Calculated properties

Al2BPAs2 (space group P3m1), under 12 GPa by DFT-r2SCAN -> volumetric strain -10.47 %
HfZrTiSe6 (space group P312) by HSE06+D3(BJ) -> calculated lowest direct bandgap 1.211 eV
RaMgPH (space group P3m1), -1% (0001) biaxial strain by DFT-r2SCAN -> lowest zone-center optical phonon frequency (negative if imaginary) 120.7 1/cm, mean electronic dielectric constant ε_∞ 6.663, long-wavelength index of refraction (isotropic average) 2.581, birefringence (n_e − n_o) -0.056
MgCd3Te3Se (space group R3m) by DFT-r2SCAN -> calculated energy gap 1.46 eV
Cs4AuCuAs2 (space group C2/m) by r2SCAN+rVV10 -> volume per atom 34.4 Å3/atom
Bi4Se2S (space group R-3m) by BEEF-vdW -> lowest zone-center optical phonon frequency (negative if imaginary) 17.82 1/cm
Rb3ScCl6 (space group R-3) by PET-OMat-S (machine-learned potential) -> Hill shear modulus 3.55 GPa, VRH Young's modulus 9.80 GPa, elastic stiffness constant C11 21.91 GPa, elastic stiffness constant C12 13.23 GPa, elastic stiffness constant C13 8.99 GPa, elastic stiffness constant C33 18.07 GPa
SrSnS3 (space group C2/m) by vdW-DF-cx -> lowest zone-center optical phonon frequency (negative if imaginary) -58.67 1/cm
In2GaAsSb2 (space group Cm) by DFT-HSE06 (remark: doubtful: it includes the strain energy of another functional's geometry) -> enthalpy of formation 0.00 eV atom⁻¹
InAl2NAs2 (space group Imm2), -2.25% (100) biaxial strain by DFT (LDA) -> volume per atom 18.6 Å3/atom
Cs2NaAlBr6 (space group Fm-3m) by DFT-HSE06 -> Poisson's ratio from the Hill-averaged bulk and shear moduli 0.259, v_L (polycrystal) 2.762 km/s, S-wave velocity of the polycrystalline material 1.574 km/s, Debye temperature from elastic wave velocities 162.3 K
barium hexafluorostannate (space group R-3m) by HLE16 -> mean electronic dielectric constant ε_∞ 2.022, long-wavelength index of refraction (isotropic average) 1.422, birefringence (n_e − n_o) 0.024
SrThCl6 (space group R-3), +1.5% shear, axes [11-20] and [0001] by r2SCAN+D4 (remark: without LO-TO splitting) -> ω_max(Γ) 304 1/cm
NiAs-type palladium monotelluride, +2.4% (10-10) biaxial strain by DFT-PBEsol -> lowest zone-center optical phonon frequency (negative if imaginary) 73.65 1/cm, electron-phonon coupling constant λ 0.655, electronic mean free path ℓ at 300 K 5.059 nm [expt.: unstrained PdTe (P63/mmc): electron–phonon coupling constant 0.7 (polycrystal, by McMillan's formula, McMillan formula from Tc and a Debye temperature of 200 K)]
HfSnS2Se2 (space group P-3m1), -0.5% (0001) biaxial strain by r2SCAN+D3(BJ) -> cell length a 3.685 angstrom, c-axis length 12.13 angstrom, mass per unit volume 6.044 g/cm^3, mean nearest-neighbour (NN) spacing 2.613 angstrom, minimum distance from S to its nearest neighbors 2.576 angstrom, longest S–neighbour distance in the first coordination sphere 2.576 angstrom
Ta2NbRu3Ni3Cu3 (space group P-1) by DFT-PBEsol -> average DOS within approximately ±0.4 eV of the Fermi level 0.372 states/eV per atom, Hill shear modulus 108.7 GPa, VRH Young's modulus 283.8 GPa, highest zone-center phonon frequency of the computed cell 261.1 1/cm, E_mix (ref. NbRuNiCu and TaRuNiCu, both Pmmm) 0.136 meV per atom, Poisson's ratio from the Hill-averaged bulk and shear moduli 0.305
HfTi2Ga3 (space group P-3m1) by DFT-PBEsol -> elastic stiffness constant C33 260.9 GPa, elastic stiffness constant C44 21.08 GPa, Poisson's ratio from the Hill-averaged bulk and shear moduli 0.394, v_L (polycrystal) 4.312 km/s, S-wave velocity of the polycrystalline material 1.804 km/s, Debye temperature from elastic wave velocities 239.3 K
AgHg2GaTe4 (space group I-42m) by DFT (LDA) -> volume per atom 31.6 Å3/atom
Y2PtAl (space group Amm2) by DFT-r2SCAN -> volume per atom 23.7 Å3/atom
CsRbH2I4 (space group I422) by evGW0@r2SCAN -> calculated lowest direct bandgap 6.289 eV
TaSn (space group P6/mmm) by WC (remark: doubtful: it includes the strain energy of another functional's geometry) -> enthalpy of formation 0.01 eV atom⁻¹
TiCoAgCu (space group P4mm), under 8 GPa by DFT (LDA) -> calculated energy gap 0.00 eV
LaIn2Al2 (space group I4/mmm) by DFT-HSE06 -> average DOS within approximately ±0.4 eV of the Fermi level 0.419 states/eV per atom, highest zone-center phonon frequency of the computed cell 255.1 1/cm
magnesium nitride (space group R-3c), under 4 GPa by DFT-r2SCAN -> volumetric strain -2.990 %